Simulation summary

## VHf2S3Se3 (No. 156)
rVV10 results
volume: 22.7 Å³ per atom

## Cu2HfTe3 (No. 11)
DFT-r2SCAN results
volume: 25.5 Å³ per atom
measured: Cu2HfTe3 (C2/m): volume 24.42 Å³/atom (diffraction)

## B1 gallium nitride, ε_biax = -2% in the (111) plane
DFT (LDA) results
volume: 9.0 Å³ per atom
measured: unstrained GaN (P63mc): volume 11.52 Å³/atom (diffraction)

## CuInSnTe4 (No. 82)
MACE-MPA-0 (machine-learned potential) results
volume: 34.0 Å³ per atom

## KRb3In4Pb2Sn2 (No. 107)
r2SCAN+rVV10 results
volume: 35.0 Å³ per atom

## HfNb2N3 (P-6m2)
PET-MAD-S 1.6 (machine-learned potential) results
volume: 10.9 Å³ per atom

## In2Al2P3As (No. 115)
PET-OMAD-S (machine-learned potential) results
volume: 23.4 Å³ per atom

## Ta2NbWRu2 (No. 65), P = 20 GPa
DFT-PBEsol results
volume: 14.8 Å³ per atom